DFT results

compound & symmetry & case & method & remark & electron work function [eV] & lab value \\
\hline
MoN$_{2}$Ta & P3m1, No. 156 & (11$\bar{2}$0) facet, 6.1 Å thick film & r2SCAN meta-GGA & - & 3.75 & - \\
D023 ZrAl3 & I4/mmm & (100) surface, 10.0 Å film & r2SCAN meta-GGA & - & 4.33 & ZrAl3 (phase not stated): work function 3.31 eV (1400 K, approximate) \\
dibarium nitride & R$\bar{3}$m, No. 166 & (10$\bar{1}$1) facet, 16.8 Å thick film & DFT (PBEsol) & - & 2.10 & - \\
As$_{2}$CoNiSr & I$\bar{4}$m2, No. 119 & (100) facet, 8.1 Å thick film & DFT (PBE) & - & 3.88 & - \\
body-centered cubic molybdenum & - & (111) facet, 4.5 Å thick film & BLYP & doubtful & 3.16 & work function 4.3 eV (single crystal, (111) face, thermionic emission) \\
Hg$_{2}$Na & P6/mmm, No. 191 & (10$\bar{1}$0) facet, 17.9 Å thick film & DFT (PBE) & - & 3.82 & - \\
Co$_{3}$Nb & P6$_{3}$/mmc, No. 194 & (0001) facet, 8.3 Å thick film & DFT (PBE) & - & 4.95 & - \\
HfNTi & Cmmm, No. 65 & (100) facet, 3.5 Å thick film & DFT (PBEsol) & - & 3.83 & - \\
hcp yttrium & P6$_{3}$/mmc, No. 194 & (0001) facet, 13.9 Å thick film & DFT-LDA & - & 2.73 & Y (P63/mmc): work function 3.1 eV (photoelectric measurement) \\
CoPtSi$_{2}$ & Pmc2$_{1}$, No. 26 & (010) facet, 11.8 Å thick film & PW91 & - & 4.75 & - \\
N$_{3}$NbTi$_{2}$ & I4/mmm, No. 139 & (001) facet, 6.4 Å thick film & r2SCAN+rVV10 & - & 3.04 & - \\
rutile-type rhodium dioxide & - & (001) facet, 9.3 Å thick film & DFT (PBE) & - & 5.49 & - \\
Ag$_{2}$GaLi & Fm$\bar{3}$m, No. 225 & (110) facet, 6.6 Å thick film & DFT (PBE) & - & 3.89 & - \\
TlGaSeTe & R3m & sheet, 3 layers & MS2 & doubtful & 4.63 & - \\
Se$_{4}$SnTi & P2/m, No. 10 & 2D form, 2 monolayers & PBE+D3(BJ) & - & 5.72 & - \\
GeSb2Se4 & R3m & sheet, 2 layers & DFT-LDA & doubtful & 4.55 & - \\
MoN$_{2}$V & P$\bar{3}$m1, No. 164 & (10$\bar{1}$0) facet, 4.8 Å thick film & DFT (PBEsol) & - & 4.70 & - \\
HfZrS3Se & - & P substituting for S (site 1 of 3) in a sheet, 8.33% P & DFT (PBE) & doubtful: the k-mesh, or the interpolation on it, may be too coarse & 6.06 & - \\
tantalum disulfide & - & neutral Ta-site vacancy in a sheet, 36 atoms per supercell & r2SCAN meta-GGA & - & 5.32 & - \\
LiFeP & P4/nmm & (100) surface, 9.1 Å film & DFT (PBEsol) & doubtful & 4.29 & - \\
GeNiPtSi & Pmc2$_{1}$, No. 26 & (010) facet, 17.9 Å thick film & DFT (PBE) & - & 4.68 & - \\
L12 Ni3Fe & Pm-3m & (111) surface, 10.2 Å film & DFT (PBE) & - & 5.05 & - \\
CoW & P$\bar{6}$m2, No. 187 & (11$\bar{2}$0) facet, 6.7 Å thick film & r2SCAN meta-GGA & doubtful & 4.15 & - \\
Al & Fm-3m & (111) surface, 14.0 Å film & DFT (PBEsol) & - & 4.07 & work function 4.25 eV (fcc, (111) face) \\
ordered Zr$_{0.5}$Ti$_{0.5}$Si & Pmc2$_{1}$, No. 26 & (010) facet, 10.3 Å thick film & DFT-LDA & - & 3.67 & - \\
alpha-silver gallium oxide & R$\bar{3}$m, No. 166 & (10$\bar{1}$0) facet, 5.2 Å thick film & DFT (PBEsol) & doubtful & 5.38 & - \\
ordered Hf$_{0.5}$Ti$_{0.5}$GeSi & F222, No. 22 & (110) facet, 8.7 Å thick film & DFT-LDA & - & 4.26 & - \\
AlAsB$_{2}$P$_{2}$ & P3m1, No. 156 & (11$\bar{2}$0) facet, 5.0 Å thick film & DFT (PBEsol) & - & 5.30 & - \\
platinum & Fm$\bar{3}$m, No. 225 & (001) facet, 13.7 Å thick film & DFT (PBE) & - & 5.49 & Pt (Fm-3m): work function 5.64 eV (polycrystal, photoelectric effect) \\
Au$_{4}$Mn & I4/m, No. 87 & (110) facet, 9.1 Å thick film & DFT (PBEsol) & - & 4.97 & - \\
ordered PdGe$_{0.5}$Si$_{0.5}$ & Pmc2$_{1}$, No. 26 & (010) facet, 6.2 Å thick film & DFT (PBE) & - & 4.13 & - \\
Cl$_{2}$Ni$_{3}$P$_{2}$ & C2/m, No. 12 & (010) facet, 4.7 Å thick film & optB88-vdW & - & 4.86 & - \\